Crystal & Symmetry & Case & Method & Computed smallest direct gap [eV] & experiment \\
\hline
gallium selenide & - & two-dimensional (2D) nanosheet & HSE06@PBE & 3.118 & - \\
W2S3Se & - & sheet & HSE06 & 2.227 & - \\
InGaS$_{3}$ & P6$_{3}$/mmc, no. 194 & - & HSE06+D3(BJ) & 0.686 & InGaS3 (P61): band gap = 2.73 eV (imaging spectroscopic ellipsometry) \\
TiSSe & - & two-dimensional (2D) nanosheet, on the lattice of SnSSe & rSCAN & 0.551 & - \\
KMgHBr$_{2}$ & Pmmm, no. 47 & on the lattice of RbMgHBr2 & PW91 & 4.261 & - \\
Cs2LiBiBr6 & Fm-3m & +1% uniaxial strain along [111] & LDA (VWN) & 3.135 & - \\
niningerite (magnesium sulfide) & - & +0.75% biaxial strain in the (111) plane & GW (G0W0 from PBE) & 5.106 & - \\
AlBN2 & Pmm2 & - & PBE0 & 4.501 & - \\
ordered KTa$_{0.5}$Nb$_{0.5}$O$_{3}$ & R3m, no. 160 & +4.5% biaxial strain in the (0001) plane & PW91 & 2.505 & - \\
gallium phosphide & - & +1.6% biaxial strain in the (001) plane & HSE06@PBE & 2.164 & unstrained GaP (F-43m): smallest direct gap = 2.88 eV (0 K, optical absorption) \\
Cd3ZnSe4 & Pm & at 2 GPa & PBEsol+SOC & 0.545 & - \\
Hf3ZrO8 & Pmm2 & - & HSE06@PBE & 6.496 & - \\